Computed values

According to DFT (r2SCAN), GeIn2O6Zn (space group P-6m2, no. 187) (remark: doubtful) has a length of lattice vector c of 11.96 Å.

At the DFT (PBEsol) level, HfO4Zr (space group I-4m2, no. 119) (+3% biaxial strain parallel to (001)) shows a cell length a of 4.106 Å, a length of lattice vector c of 10.20 Å, a volumetric mass density of 6.445 g/cc, a mean nearest-neighbor separation of 2.094 Å, a smallest first-neighbour distance of hafnium of 2.088 Å and a maximum first-shell Hf–neighbour separation r_max of 2.097 Å.

According to HSE06@PBE, a sheet of CdO4Sn3 has a calculated VBM–CBM gap of 2.6 eV.

At the DFT (PBE) level, cubic rhenium trioxide shows a Voigt-Reuss-Hill Poisson ratio ν_VRH of 0.276, a polycrystalline P-wave velocity of 7.561 km s⁻¹, a transverse acoustic velocity vT in polycrystalline form of 4.204 km s⁻¹ and a Debye temperature from elastic constants of 586.1 K. When it is measured, the Poisson's ratio is 0.212 (cubic, 300 K, Hill average from single-crystal elastic constants, ultrasonic pulse) and the Debye temperature is 327 K (cubic ReO3 type, calorimetric, specific heat).

According to DFT (r2SCAN), Bi4CdGa4Ni (space group C222, no. 21) (remark: doubtful: it includes the strain energy of another functional's geometry) has a formation energy per atom of 0.2 eV atom⁻¹.

At the DFT (PBEsol) level, AlN4Sc3 (space group P4/mmm, no. 123) (+2.4% [110] uniaxial strain) shows a strain energy of 6.129 meV/atom and an applied uniaxial stress (σ > 0 for tension) of 7.640 GPa.

According to Stillinger-Weber (force field), S3SeZn4 (space group P3m1, no. 156) has an isotropic shear modulus μ (Hill approximation) of 28.48 GPa, an E_VRH of 76.75 GPa, a single-crystal elastic constant C11 of 120.3 GPa, a single-crystal elastic constant C12 of 64.04 GPa, a single-crystal elastic constant C13 of 63.23 GPa and a single-crystal elastic constant C33 of 133.9 GPa.

At the PBE+D4 level, BGaP2 (space group R3m, no. 160) shows an electron effective mass of 0.32 m0.

According to DFT-LDA, HgSSeZn (space group P3m1, no. 156) (+1.6% biaxial strain parallel to (0001)) has a cell volume per atom of 24 Å³ per atom.

According to DFT-LDA, CuIn2LiSe4 (space group I-4, no. 82) has a cell volume per atom of 24 Å³ per atom.

At the SevenNet-l3i5 (machine-learned potential) level, GaTaO4 (gallium tantalate) (space group Cmc2_1, no. 36) shows a wavenumber of the lowest-lying optical phonon at the Brillouin zone centre (negative if imaginary) of 39.08 cm^-1.

According to DFT (PBEsol), MoWO5 (space group Amm2) has a volumetric mass density of 6.511 g/cc, a mean nearest-neighbor separation of 1.898 Å, a cell length a of 3.784 Å, a b of 3.742 Å, a length of lattice vector c of 12.96 Å and a mean Mo-site bond distance (CN = 5) of 1.924 Å.

According to DFT (PBEsol), NbP2Ta (space group Imm2, no. 44) (under uniaxial strain of +1% in the [100] direction, other dimensions fixed) (remark: doubtful: the k-mesh, or the interpolation on it, may be too coarse; without LO-TO splitting) has a highest phonon wavenumber at q = 0 (without LO–TO splitting) of 396 cm^-1.

According to DFT (PBE), CdO4Zn3 (space group P-4m2, no. 115) has a cell volume per atom of 13 Å³ per atom.

At the DFT (PBEsol) level, SrBi2O6 (space group P-31m) shows a hole effective mass mh* harmonically averaged over directions of 3.667 m0.

According to PBE0@PBE, ZrSn3S8 (space group R-3m) (+3% biaxial strain in the (0001) plane) has a calculated Eg (direct) of 2.071 eV.

According to PET-OMAD-S (machine-learned potential), hcp Ru (space group P63/mmc) has a wavenumber of the lowest-lying optical phonon at the Brillouin zone centre (negative if imaginary) of 208.1 cm^-1.

At the DFT (r2SCAN) level, PdTe2 (palladium ditelluride) (space group P-3m1, no. 164) (under an applied pressure of 4 GPa) shows a cell length a of 4.018 Å, a length of lattice vector c of 5.048 Å, a volumetric mass density of 8.506 g/cc, a mean nearest-neighbor separation of 2.697 Å, a smallest first-neighbour distance of palladium of 2.697 Å and a maximum first-shell Pd–neighbour separation r_max of 2.697 Å. As measured, PdTe2 (Cd(OH)2 (C6) type, P-3m1) at ambient pressure has a = 4.035, c = 5.129 Å (single crystal, X-ray diffraction) and a density of 8.3 g/cm³ (single crystal, X-ray density).

According to PET-OMat-S (machine-learned potential), MgPb3Zn2Te6 (space group P3m1) has a cell volume per atom of 38 Å³ per atom.

At the LAK level, Mo3CrN4 (space group P2/m) (+3% biaxial strain in the (001) plane) (remark: doubtful) shows a density of states within about 0.2 eV of the Fermi energy of 0.520 states/eV per atom.

According to DFT (PBEsol), BaBi4CaPd4 (space group I4/mmm, no. 139) has a cell volume per atom of 26 Å³ per atom.

According to DFT (PBE), ZnGeN2 (zinc germanium nitride) (space group R3m, no. 160) (under biaxial strain of +1.6% in the (0001) plane, other dimensions fixed) has a strain energy of 6.664 meV/atom and an average in-plane stress (tensile positive) of 5.295 GPa.

At the DFT (PBEsol) level, GeO6SnZn2 (space group R3, no. 146) shows a cell volume per atom of 10 Å³ per atom.

At the CHGNet 0.3.0 (machine-learned potential) level, O4Pr2Zn (space group I4/mmm, no. 139) shows an isotropic shear modulus μ (Hill approximation) of 35.91 GPa, an E_VRH of 98.03 GPa, a single-crystal elastic constant C11 of 180.1 GPa, a single-crystal elastic constant C12 of 143.9 GPa, a single-crystal elastic constant C13 of 69.63 GPa and a single-crystal elastic constant C33 of 176.2 GPa.